1. Zn₂YCsSe₄ (C2/m, No. 12): r²SCAN+rVV10 cell volume per atom 29.6 Å3/atom
2. (301)-oriented InSr₂N surface (Pmma, No. 51): r²SCAN+rVV10 surface energy per unit area 0.62 J/m²
3. PdAgAu (Imm2), (110) surface: r2SCAN surface energy per unit area 1.08 J/m²
4. SnMn₂CrC (P4/mmm, No. 123): r2SCAN magnetic moment 0.00 μB/atom
5. Mo₃S₆Br₂ (Amm2, No. 38): r²SCAN+D4 cell volume per atom 23.5 Å3/atom
6. marcasite-type iron diselenide (Pnnm, No. 58): r²SCAN+rVV10 cell volume per atom 16.3 Å3/atom; vs expt.: volume 16.58 Å³/atom (diffraction)
7. 5 µm of 2H-AlN, doped to 3e16 cm⁻³: PBE bands corrected to HSE06 with PBE electron-phonon scattering, in energy-diffusion and device equations voltage at breakdown 2810 V, E_crit 7.24 MV/cm
8. Ga₂Zr₅Si (Cmcm, No. 63): PET-MAD, Reuss's bound at 300 K (on a structure that the potential relaxed and DFT didn't) MLIP-predicted bulk modulus (Reuss average) at room temperature 105 GPa
9. Y₂LiKO₄ (P2/m, No. 10): r2SCAN calculated direct band gap 4.79 eV
10. ZrBaN₂ (P4/nmm, No. 129): r2SCAN volumetric mass density 5.83 g/cm^3, ΔE vs. competing phases -136 meV per atom, cohesive energy 5.86 eV per atom
11. H2Si(NMe2)2 precursor at a process temperature of 200 °C: B3LYP-D3(BJ) saddle energies with OrbMol vibrations in transition-state theory log10 of the selectivity toward oxide 7.32
12. (311̄)-oriented Pb₂TlCl₇ surface (C2/m, No. 12): r²SCAN+rVV10 (remark: perhaps lowered by a distortion) surface energy per unit area 0.20 J/m²
13. CdCa₃S₄ (Pm3̄m, No. 221): GW (G0W0 from r²SCAN) calculated E_gap 1.58 eV
14. Ba3Rh7B6 (F222): r2SCAN cell volume per atom 15.3 Å3/atom
15. ThSnBr6 (R-3): r²SCAN+rVV10 cell volume per atom 34.9 Å3/atom
16. Sn2GeN4 (Fd-3m): HSE06 calculated E_gap 2.02 eV